Calculated properties

Q: What does PET-OMAD-S (machine-learned potential) give for Cu₂HfS₃ in C2/m?
A: The Voigt–Reuss–Hill shear modulus is 22.29 GPa, the Young's modulus (Voigt–Reuss–Hill average) is 59.15 GPa, the Hill-averaged Poisson ratio is 0.327, the longitudinal sound velocity v_l (polycrystalline) is 3.734 km/s, the v_t (polycrystal) is 1.892 km/s and the elastic Debye temperature θ_D is 241.6 K.

Task: estimate the r2SCAN+D3(BJ)-ATM result for C49 titanium disilicide (+4.5% uniaxial strain along [001]).
Answer: volume 14.3 Å^3/atom
In the lab, unstrained TiSi2 (Fddd) shows a volume of 14.14 Å³/atom (diffraction).

Task: estimate the DFT (r2SCAN) result for AgCLa₂ in R3̄m.
Answer: E_form -0.19 eV/atom

Task: estimate the DFT (PBEsol) result for Ba3As2P4N8O6 in P-1 (-1.2% uniaxial strain along [001]).
Answer: frequency of the lowest Γ-point optical mode (negative values denote imaginary frequencies) 51.20 cm^-1, mean electronic dielectric constant ε_∞ 4.043 and long-wavelength index of refraction (isotropic average) 2.011

Task: estimate the DFT (PBEsol) result for ordered BaSn₀.₅Ge₀.₅ in Amm2 (+0.75% biaxial strain in the (001) plane).
Answer: electronic density of states near the Fermi level (within about 0.2 eV) 0.378 states/eV per atom, ⟨v_F⟩ 2.942 10⁵ m/s, E_strain 0.678 meV per atom and mean in-plane stress (negative in compression) 0.450 GPa

Q: What does hybrid DFT (HSE06) give for In₂La₅N₂Y in I4/mmm?
A: The bulk modulus is 74 GPa.

Q: What does SevenNet-0+D3(BJ) (machine-learned potential) give for LaLuNb2O8 in I-4 (remark: without LO-TO splitting)?
A: The highest Γ-point phonon frequency is 774 cm^-1.

Task: estimate the DFT (r2SCAN) result for BeCaP₄SiSn in I4̄.
Answer: density 2.986 g cm⁻³, avg. NN distance r_NN 2.363 Å, cell parameter a 5.545 Å, cell parameter along the c axis 11.57 Å and mean bond length between the Ca site and its 4 nearest neighbours 2.695 Å

Task: estimate the BEEF-vdW result for IrNi₂Ru₃ in P3m1.
Answer: volume 13.3 Å^3/atom

Task: estimate the r2SCAN+D3(BJ) result for AlCs₂F₆Li in P3̄m1.
Answer: frequency of the lowest Γ-point optical mode (negative values denote imaginary frequencies) 51.63 cm^-1, mean electronic dielectric constant ε_∞ 2.136, long-wavelength index of refraction (isotropic average) 1.462 and linear birefringence (e-ray index minus o-ray index) -0.014

Task: estimate the r2SCAN+rVV10 result for AgNb₅ in Cmmm.
Answer: calculated bandgap 0.00 eV

Task: estimate the DFT (r2SCAN) result for AlAsC₂Mo₄ in P6̄m2.
Answer: electronic density of states near the Fermi level (within about 0.2 eV) 0.643 states/eV per atom

Q: What does DFT (r2SCAN) give for AgPd₁₀Zn in C2/m?
A: The E_form is -0.13 eV/atom.

Task: estimate the EAM (force field) result for Ag₃CuNi in Cm.
Answer: volume 15.2 Å^3/atom

Q: What does LDA (VWN) give for ordered MoSi₀.₅Ge₀.₅ in Cmmm (on the lattice of Ti2SiGe)?
A: The electronic density of states near the Fermi level (within about 0.2 eV) is 0.961 states/eV per atom and the ⟨v_F⟩ is 4.289 10⁵ m/s.

Q: What does SevenNet-0 (machine-learned potential) give for ordered Hf₀.₅Zr₁.₅Pd in P4mm?
A: The bulk modulus is 128 GPa.